First-principles data

r2SCAN+rVV10 run on PbGa2S4 (Fddd, orthorhombic), (113) face finished: surface energy σ = 0.52 J m-2
r²SCAN run on Al5Ge (Cmmm), (101) surface finished: work function = 4.18 eV
r2SCAN+rVV10 run on CaSnSe2 (P4/mmm), (110) surface finished: ionization energy = 3.58 eV
r²SCAN run on Ni3Pt5 (P-1, triclinic) finished: average volume per atom = 13.9 Å^3/atom
r²SCAN run on Ba4Nd2Cu5TaO14 (P4/mbm, tetragonal) (remark: 4f moments left out) finished: magnetization M = 0.00 μ_B/atom
r²SCAN run on Hf5Sn3 (P63/mcm, hexagonal) finished: bulk elastic modulus = 122 GPa
r2SCAN+rVV10 run on NH4InSeS (C2) finished: magnetization M = 0.00 μ_B/atom
r2SCAN+rVV10 run on GaAl2Te3 (C2/m) finished: volumetric mass density = 4.48 g/cc, energy above the lowest-energy combination of other phases = 2 meV per atom, cohesive energy = 3.43 eV per atom
r²SCAN run on HfTaO3N (P21) finished: computed band gap Eg = 3.33 eV; vs lab value: Ta0.5Hf0.5N0.5O1.5 (alloy, P21/c): band gap 2.27 eV (diffuse reflectance)
r2SCAN+rVV10 run on BaCa4Te5 (R-3m, rhombohedral) finished: bulk elastic modulus = 39 GPa
r2SCAN+rVV10 run on Mg2SnSiP4 (I-4) finished: formation energy from the elements = -0.46 eV per atom
HSEsol run on Zn7Be24GeTe32 (P-43m, cubic) finished: computed band gap Eg = 1.38 eV
r²SCAN run on CaAl2C2 (P-3m1, trigonal) finished: G-modulus = 117 GPa, Young's modulus (Y) = 271 GPa
vdW-DF3-opt2 run on ZrTiSe4 (P2/m) finished: magnetization M = 0.00 μ_B/atom
HSE06 run on BeSi4O9 (Cc) finished: electron Fermi-surface complexity factor calculated with the HSE06 hybrid functional = 1, effective mass m* of electrons along the axis of smallest mass from the HSE06 hybrid functional = 0.54 m0, me* (HSE06, heaviest direction) = 0.56 m0, minimum same-k energy spacing from the lowest conduction band to the next near the conduction band minimum in HSE06 = 1.58 eV, assured HSE06 conduction-band complexity factor = 1, assured conduction-band density of states effective mass at the HSE06 level = 0.54 m0
r2SCAN+rVV10 run on Pb3MgSe4 (Cmmm, orthorhombic) finished: bulk elastic modulus = 57 GPa